First-principles data

[r²SCAN+rVV10] Ba3 Bi1 O1 (Pm-3m): volume per atom = 31.7 A^3/atom
[HSE06] Ba3 Mg4 Ru2 (I4/mcm): computed bandgap energy = 0.00 eV
[r²SCAN, with faces that a learned potential relaxed and DFT didn't] Hg2 O3 Ti6 (P-3m1): E_f (5 nm NP, from slabs relaxed by MLIP, not DFT) = -1.373 eV per atom
[r²SCAN+rVV10] Bi1 In1 S5 Sr2 (Cmc2₁), (010) face: surface energy γ = 0.60 J/m2
[r²SCAN] Ge1 S2 (I-42d): E_f = -0.38 eV per atom; vs expt.: Ge1 S2 (P21/c): formation enthalpy -125 kJ/mol (at 298 K, by fluorine bomb calorimetry)
[RPBE] Ge1 Mo1 Si1 (P4/nmm), (001) face, slab: large: RPBE adsorption energy of H = 0.15 eV, RPBE adsorption energy of Cl = -0.53 eV, hydrogen adsorption energy minus chlorine adsorption energy calculated with the RPBE functional = 0.68 eV
[DD-r²SCANH with spin-orbit coupling] Al1 F12 Rb3 Sc2 (P-1): computed bandgap energy = 12.76 eV
[r²SCAN+rVV10] Ga4 Ge2 Pt1 Rb1 (P4/mmm): volumetric mass density = 7.33 g/cm^3, E_hull (compound itself excluded from the hull) = 35 meV/atom, atomisation energy per atom = 3.71 eV per atom, density of states at the Fermi level = 0.31 per eV per atom
[r²SCAN] Ca2CuAlAs2Se (P2/m), neutral Se vacancy, Se-rich: formation energy = 5.02 eV
[r²SCAN] Ag1 Hf1 Pt6 (P4/mmm), (001) face: Ead of H using r²SCAN = -0.60 eV, *OH adsorption energy ΔE from r2SCAN = 0.24 eV, difference in adsorption energy (H minus OH) at the r2SCAN level = -0.84 eV
[r²SCAN] Al2 N6 W3 (Cm): net magnetization = 0.00 μ_B/atom
[r²SCAN] Ba2Mg2Zn2B3As4N3 (P-1), neutral N vacancy, N-rich: formation energy = 7.66 eV
[r²SCAN] C16 Nb15 Tc1 (I4mm): volume per atom = 11.4 A^3/atom
[r²SCAN] Cu2 Ir1 Zn5 (P4/mmm), (111) face: work function φ = 4.48 eV
[HSE06] Nb2 O7 Sn2 (C2/c): E_f = -2.20 eV per atom
[r²SCAN+U+rVV10] Mo3 Ni2 O11 (P-1): net magnetization = 0.00 μ_B/atom
[r²SCANh] Ca2 Mo1 O6 Sr1 (P-1): computed minimum direct energy gap = 3.76 eV, volumetric mass density = 4.15 g/cm^3, E_hull (compound itself excluded from the hull) = 58 meV/atom
[LDA] Al2 Be1 Si3 Th1 Y1 (P3m1): volumetric mass density = 5.20 g/cm^3, E_hull (compound itself excluded from the hull) = 68 meV/atom, density of states at the Fermi level = 0.30 per eV per atom
[r²SCAN] Nb2 O6 Sc1 (P2₁/c), (11-1) face: CH₄ adsorption energy ΔE_ads in the molecular state from r2SCAN = -0.28 eV
[r²SCAN+rVV10] Cu1 Li3 O3 (P4₂/mnm): volume per atom = 9.7 A^3/atom
[r²SCAN+rVV10] Cd9 Hg11 S16 Te4 (P-4), neutral Va_Cd center, Cd-rich: formation energy = 3.11 eV
[r²SCAN+rVV10] TlAgCd2Se4 (Pmn21): net magnetization = 0.00 μ_B/atom
[r²SCAN] C2 In1 Sb1 Zr3 (R3m): computed bandgap energy = 0.00 eV
[r²SCAN+rVV10] Ga1 K1 S2 (I-42d): volume per atom = 24.6 A^3/atom
[PBEsol] Al1 Fe2 W1 (Fm-3m): shear modulus = 121 GPa, E-modulus = 311 GPa
[r²SCAN+rVV10] Nb1 Rb1 S1 Se1 (P6₃mc): shear modulus = 45 GPa, E-modulus = 112 GPa
[r²SCAN+rVV10] Li1 Na1 Sc2 Te4 (R-3m): net magnetization = 0.00 μ_B/atom
[r²SCAN+rVV10] Ca3 Se4 Sr1 (Cmmm): net magnetization = 0.00 μ_B/atom
[r²SCAN+U] Hg3V2O8 (P4332): E_f = -1.43 eV per atom
[r²SCAN] Cr1 N3 W2 (Cmcm): K0 = 301 GPa
[PBEsol] Mo1 Zn1 (Cmme): volumetric mass density = 9.16 g/cm^3, E_hull (compound itself excluded from the hull) = 118 meV/atom, density of states at the Fermi level = 0.50 per eV per atom
[r²SCAN+rVV10] Bi4 S1 Te5 (Cm): net magnetization = 0.00 μ_B/atom